DFT results

intermetallic YIr4Ga6(001) surface in I-42m, #121, film thickness 13.8 Å by rev-vdW-DF2 → density of states within about 0.2 eV of the Fermi level 0.554 states/eV per atom
MgMnF4 (magnesium manganese fluoride) in C2/c, #15, (001) slab, film thickness 5.5 Å by HISS → ionization energy 8.13 eV
NbNi2Si2 in I4/mmm, neutral Nb-on-Si antisite, 25-atom cell, from the pure elements by DFT-r2SCAN → formation energy 3.73 eV
hcp Li in P63/mmc by DFT-HSE06 → volume 20.7 Å³/atom; vs experiment: volume 21.34 Å³/atom (78 K, diffraction)
ordered V2Hf0.5Ti0.5O5 in Amm2, #38, point defect S_O (next to 1 Hf and 2 V), substituted fraction x = 1/30 by r2SCAN+D3(BJ)-ATM → net spin moment of the cell 24 μB, largest spin moment on one atom 1.628 μB
Sn5Ge7 (tin germanide) in P2, #3, point defect Si_Ge (site 4 of 4), substituted fraction x = 1/14 by DFT-PBEsol → substitution energy 0.17 eV
intermetallic LaAg2Al3 in P6/mmm, #191, point defect Va_Ag^{0}, 36-atom host supercell by DFT-PBEsol → density of states within about 0.4 eV of the Fermi level 0.338 states/eV per atom
Hf3CrAl3Ge2 (hafnium chromium aluminum germanide) in P31m, #157, point defect Va_Hf^{0}, 27-atom host supercell by DFT-PBEsol → mean outward shift of the defect site's first shell of neighbours -0.021 Å, largest shift of a host atom 0.086 Å
intermetallic ScZrBi in I4/mmm, #139, point defect Va_Bi^{0}, 30-atom host supercell by DFT-r2SCAN → mean outward shift of the defect site's first shell of neighbours -0.047 Å, largest shift of a host atom 0.109 Å
MoSeTe in P6_3mc, #186, freestanding sheet, layer count 1 by rev-vdW-DF2 → hole mass (harmonic mean over directions) 0.852 m_e
TaRhZn2 in P4mm, neutral Ta vacancy, 32-atom cell by DFT-PBEsol → density of states within about 0.4 eV of the Fermi level 0.486 states/eV per atom
Zr2Co12Si7 in P-6 by PBEsol+DMFT → largest lasting moment of a d shell in the paramagnet 0.231 μB, largest instantaneous moment of a d shell 1.447 μB